Calculated properties

Compound & Symmetry & Case & Method & Result & lab value \\
\hline
CaMn4O8 & R-3m & +1% biaxial strain in the (0001) plane & PBEsol & a 5.666 Å; cell length c 16.53 Å; density 4.202 g/cm^3; average nearest-neighbor distance ⟨d$_{NN}$⟩ 1.951 Å; minimum first-shell coordination distance d$_{min}$ of O 1.902 Å; longest center-to-vertex distance in the O coordination polyhedron 1.943 Å & - \\
orthorhombic SnGeO$_3$ & Amm2 & - & LDA & a 3.926 Å; length of lattice vector b 5.730 Å; cell length c 5.777 Å; density 6.115 g/cm^3; average nearest-neighbor distance ⟨d$_{NN}$⟩ 1.954 Å & - \\
hexagonal Li$_4$CuAsF$_3$ & P6/mmm & - & PBEsol & a 5.166 Å; cell length c 4.921 Å; density 3.260 g/cm^3; average nearest-neighbor distance ⟨d$_{NN}$⟩ 1.986 Å; minimum first-shell coordination distance d$_{min}$ of Li 1.850 Å; longest center-to-vertex distance in the Li coordination polyhedron 1.850 Å & - \\
trigonal MnZnSe$_2$ & P3m1 & under biaxial strain of -2.4% in the (11$\bar{2}$0) plane & PBEsol & a 3.999 Å; cell length c 6.482 Å; density 5.018 g/cm^3; average nearest-neighbor distance ⟨d$_{NN}$⟩ 2.440 Å; minimum first-shell coordination distance d$_{min}$ of Se 2.422 Å; longest center-to-vertex distance in the Se coordination polyhedron 2.486 Å & unstrained Zn0.5Mn0.5Se (alloy, wurtzite, P63mc): density 4.7869 g/cm³ (X-ray density, X-ray diffraction) \\
Cu2Sb & P4/nmm & -1.5% uniaxial strain along [110] & r²SCAN & a 3.984 Å; cell length c 6.078 Å; density 8.567 g/cm^3; average nearest-neighbor distance ⟨d$_{NN}$⟩ 2.593 Å; minimum first-shell coordination distance d$_{min}$ of Cu 2.566 Å; longest center-to-vertex distance in the Cu coordination polyhedron 2.855 Å & unstrained Cu2Sb (Cu2Sb type, P4/nmm): a = 3.99, c = 6.09 Å; unstrained Cu2Sb (P4/nmm): density 8.339 g/cm³ \\
hexagonal MnFeAs & P$\bar{6}$2m & under biaxial strain of +1% in the (0001) plane & PBEsol & a 6.267 Å; cell length c 3.305 Å; density 8.228 g/cm^3; average nearest-neighbor distance ⟨d$_{NN}$⟩ 2.391 Å; minimum first-shell coordination distance d$_{min}$ of As 2.318 Å; longest center-to-vertex distance in the As coordination polyhedron 2.528 Å & unstrained MnFeAs (P-62m): a = 6.263, c = 3.544 Å (diffraction) \\
rhombohedral SiSn & R3m & - & PBE & a 4.273 Å; cell length c 52.91 Å; density 4.370 g/cm^3; average nearest-neighbor distance ⟨d$_{NN}$⟩ 2.559 Å; minimum first-shell coordination distance d$_{min}$ of Sn 2.604 Å; longest center-to-vertex distance in the Sn coordination polyhedron 2.878 Å & - \\
Co11Pd3 & P3m1 & -2.4% biaxial strain in the (0001) plane & PBEsol & a 2.495 Å; cell length c 28.90 Å; density 10.31 g/cm^3; average nearest-neighbor distance ⟨d$_{NN}$⟩ 2.428 Å; minimum first-shell coordination distance d$_{min}$ of Co 2.391 Å; longest center-to-vertex distance in the Co coordination polyhedron 2.648 Å & - \\
SnGeSeTe & Pmm2 & - & PBEsol & a 4.154 Å; length of lattice vector b 5.924 Å; cell length c 4.474 Å; density 6.002 g/cm^3; average nearest-neighbor distance ⟨d$_{NN}$⟩ 2.821 Å & - \\
B2 TmZn & - & - & LDA & a 3.442 Å; density 9.543 g/cm^3; average nearest-neighbor distance ⟨d$_{NN}$⟩ 2.981 Å & a = 3.51 Å \\
tetragonal CoCu$_2$Al$_3$ & P4/mmm & - & PBEsol & a 2.907 Å; cell length c 8.756 Å; density 5.990 g/cm^3; average nearest-neighbor distance ⟨d$_{NN}$⟩ 2.505 Å & - \\
monoclinic Sn$_3$Ge$_4$Si$_3$ & Cm & - & r²SCAN & a 7.192 Å; length of lattice vector b 4.152 Å; cell length c 17.18 Å; density 4.778 g/cm^3; average nearest-neighbor distance ⟨d$_{NN}$⟩ 2.492 Å; conventional unit-cell parameter β 98.02 degrees & - \\
MgZnSe2 & P3m1 & - & PBE & a 4.147 Å; cell length c 6.787 Å; density 4.068 g/cm^3; average nearest-neighbor distance ⟨d$_{NN}$⟩ 2.513 Å; minimum first-shell coordination distance d$_{min}$ of Zn 2.486 Å; longest center-to-vertex distance in the Zn coordination polyhedron 2.523 Å & - \\
double perovskite Cs2AgInBr6 & Fm-3m & - & PBEsol & a 10.92 Å; density 4.943 g/cm^3; average nearest-neighbor distance ⟨d$_{NN}$⟩ 2.934 Å & a = 11 Å (cubic double perovskite, powder, XRD) \\
α-quartz SiO$_2$ & P3$_1$21 & under biaxial strain of -1% in the (0001) plane & PBE & a 4.979 Å; cell length c 5.528 Å; density 2.522 g/cm^3; average nearest-neighbor distance ⟨d$_{NN}$⟩ 1.625 Å; minimum first-shell coordination distance d$_{min}$ of O 1.625 Å; longest center-to-vertex distance in the O coordination polyhedron 1.628 Å & unstrained SiO2 (α-quartz, P3121): a = 4.91, c = 5.4 Å; unstrained SiO2 (β-quartz (low-temperature form, trigonal), P3121): density 2.65 g/cm³ (293 K) \\
orthorhombic Ga$_3$AlSb$_4$ & Pmm2 & under uniaxial strain of -0.75% in the [010] direction & PBEsol & a 4.341 Å; length of lattice vector b 8.613 Å; cell length c 6.128 Å; density 5.242 g/cm^3; average nearest-neighbor distance ⟨d$_{NN}$⟩ 2.644 Å; minimum first-shell coordination distance d$_{min}$ of Sb 2.639 Å & - \\